According to optB86b-vdW, zirconium tungstate (No. 164) has a mean atomic volume of 16.1 A^3/atom. Measurements on ZrW2O8 (P213) find a volume of 17.44 Å³/atom (diffraction).

At the DFT (r2SCAN) level, the (31-1) surface of V8N (C2/m) shows a vacuum work function of 4.06 eV.